MnIn2O5 (Pnma)
functional: r²SCAN+U shifted to the HSE06 gap
refractive index at long wavelengths: 2.29
electronic permittivity: 5.24
refractive index at 589 nm: 2.44
birefringence at long wavelengths: 0.103
birefringence at 589 nm: 0.199
onset of direct absorption at 1 per μm: 2.69 eV

NaCa2PuF8 (I4/mmm)
functional: r²SCAN shifted to the HSE06 gap
refractive index at long wavelengths: 1.48
electronic permittivity: 2.20
refractive index at 589 nm: 1.49
birefringence at long wavelengths: 0.012
birefringence at 589 nm: 0.012
Abbe number: 82

KLiO (Pnma)
functional: r²SCAN shifted to the HSE06 gap
refractive index at long wavelengths: 1.64
electronic permittivity: 2.70
refractive index at 589 nm: 1.67
birefringence at long wavelengths: 0.106
birefringence at 589 nm: 0.120
Abbe number: 29

CrVO3 (R3c)
functional: r²SCAN+U shifted to the HSE06 gap
refractive index at long wavelengths: 2.31
electronic permittivity: 5.32
refractive index at 589 nm: 2.41
birefringence at long wavelengths: 0.005
birefringence at 589 nm: 0.011
Abbe number: 15

α-ZrNCl (Pmmn)
functional: r²SCAN+rVV10 shifted to the HSE06 gap
refractive index at long wavelengths: 2.24
electronic permittivity: 5.00
refractive index at 589 nm: 2.34
birefringence at long wavelengths: 0.281
birefringence at 589 nm: 0.357
Abbe number: 14
observed: ZrNCl (R-3m): electronic permittivity = 5 (in the basal plane, optical reflectivity)

ZnMnTa2O8 (C2)
functional: r²SCAN+U shifted to the HSE06 gap
refractive index at long wavelengths: 2.27
electronic permittivity: 5.17
refractive index at 589 nm: 2.37
birefringence at long wavelengths: 0.084
birefringence at 589 nm: 0.101
Abbe number: 16

SrPtBr4 (I-4m2)
functional: r²SCAN+rVV10 shifted to the HSE06 gap
refractive index at long wavelengths: 1.95
electronic permittivity: 3.80
refractive index at 589 nm: 2.01
birefringence at long wavelengths: 0.266
birefringence at 589 nm: 0.303
onset of direct absorption at 1 per μm: 3.34 eV

Li2Mn2Br7 (C2/m)
functional: r²SCAN+U+rVV10 shifted to the HSE06 gap
refractive index at long wavelengths: 2.57
electronic permittivity: 6.63
refractive index at 589 nm: 1.30
birefringence at long wavelengths: 1.306
birefringence at 589 nm: 0.746
onset of direct absorption at 1 per μm: 0.92 eV

KHgF6 (P-1)
functional: r²SCAN shifted to the HSE06 gap
refractive index at long wavelengths: 1.99
electronic permittivity: 3.97
refractive index at 589 nm: 2.50
birefringence at long wavelengths: 0.393
birefringence at 589 nm: 1.209
onset of direct absorption at 1 per μm: 2.17 eV

Cu3Ta7O19 (P63/m)
functional: r²SCAN shifted to the HSE06 gap
refractive index at long wavelengths: 2.30
electronic permittivity: 5.31
refractive index at 589 nm: 2.42
birefringence at long wavelengths: 0.053
birefringence at 589 nm: 0.102
onset of direct absorption at 1 per μm: 2.88 eV

CsPaH2F8 (P-3)
functional: r²SCAN shifted to the HSE06 gap+SOC
refractive index at long wavelengths: 1.45
electronic permittivity: 2.11
refractive index at 589 nm: 1.46
birefringence at long wavelengths: 0.033
birefringence at 589 nm: 0.034
Abbe number: 77

AgF (P63/mmc)
functional: r²SCAN shifted to the HSE06 gap
refractive index at long wavelengths: 1.94
electronic permittivity: 3.78
refractive index at 589 nm: 2.03
birefringence at long wavelengths: 0.002
birefringence at 589 nm: 0.012
onset of direct absorption at 1 per μm: 2.66 eV
observed: AgF (Fm-3m): electronic permittivity = 2.99 (low temperature); AgF (phase not stated): refractive index = 1.73 (long-wavelength limit, n infinity)

double perovskite Ba2MnMoO6
functional: r²SCAN+U shifted to the HSE06 gap
refractive index at long wavelengths: 2.25
electronic permittivity: 5.08
refractive index at 589 nm: 2.37
onset of direct absorption at 1 per μm: 2.66 eV
calculated onset above band gap: 0.28 eV
onset of direct absorption at 10 per μm: 3.92 eV

BaBi2SnS6 (R3)
functional: r²SCAN+rVV10 shifted to the HSE06 gap
refractive index at long wavelengths: 3.01
electronic permittivity: 9.05
refractive index at 589 nm: 3.85
birefringence at long wavelengths: 0.023
birefringence at 589 nm: 0.184
onset of direct absorption at 1 per μm: 1.95 eV

C18H16 (C2/c)
functional: r²SCAN+rVV10 shifted to the HSE06 gap
refractive index at long wavelengths: 1.94
electronic permittivity: 3.77
refractive index at 589 nm: 2.08
birefringence at long wavelengths: 0.236
birefringence at 589 nm: 0.334
Abbe number: 6.8

Bi2TeSe2 (Immm)
functional: r²SCAN+rVV10 shifted to the HSE06 gap
refractive index at long wavelengths: 4.74
electronic permittivity: 22.5
refractive index at 589 nm: 6.19
birefringence at long wavelengths: 0.481
birefringence at 589 nm: 1.619
onset of direct absorption at 1 per μm: 0.84 eV